Calculated properties

crystal & symmetry & case & theory & remark & top zone-centre optical mode [cm-1] & measured \\
\hline
BeAg2PbSe4 & No. 82 & on the lattice of BeAg2GeSe4 & DFT-PBEsol & without LO-TO splitting & 552 & - \\
lead metaniobate & No. 12 & - & DFT-PBEsol & without LO-TO splitting & 817 & - \\
Al4TeSeS2 & No. 160 & - & HSE06+D3(BJ) & without LO-TO splitting & 486 & - \\
ScRuRhGa & F-43m & - & DFT-HSE06 & without LO-TO splitting & 254 & - \\
Nb3WO8 & No. 221 & +2.4% uniaxial strain along [111], other dimensions held & DFT-PBEsol & without LO-TO splitting & 537 & - \\
Pb3Ta2O8 & No. 166 & - & DFT-r2SCAN & without LO-TO splitting & 889 & - \\
In2BP3 & No. 119 & +1.5% uniaxial strain along [001] & DFT-r2SCAN & without LO-TO splitting & 612 & - \\
LaCuZnAl2 & No. 119 & - & PET-MAD-S 1.6 (machine-learned potential) & without LO-TO splitting & 326 & - \\
magnesium sulfide & No. 136 & +1% biaxial strain in the (110) plane & DFT-PBEsol & without LO-TO splitting & 358 & unstrained MgS (Fm-3m): highest zone-centre phonon 240 cm⁻¹ (infrared spectroscopy) \\
Sc2AlN3 & I4/mmm & +0.75% uniaxial strain along [001] & DFT-r2SCAN & without LO-TO splitting & 728 & - \\
AgGeBi & No. 156 & on the lattice of AuGeBi & DFT-PBEsol & without LO-TO splitting & 148 & - \\
GeSi3 & No. 12 & - & DFT-PBEsol & without LO-TO splitting & 499 & Si0.75Ge0.25 (diamond-type random alloy, Fd-3m): highest zone-centre phonon 502 cm⁻¹ (film, 300 K, Raman scattering) \\
MgPdCuGe & F-43m & - & DFT-PBEsol & without LO-TO splitting & 274 & - \\
BaPt2In2 & No. 139 & at 3 GPa & DFT-HSE06 & without LO-TO splitting & 162 & - \\
TiNbRu2 & Cmcm & - & DFT-PBEsol & without LO-TO splitting & 261 & - \\
Hf2SnSiO8 & Cmm2 & - & PET-OMat-S (machine-learned potential) & without LO-TO splitting & 787 & - \\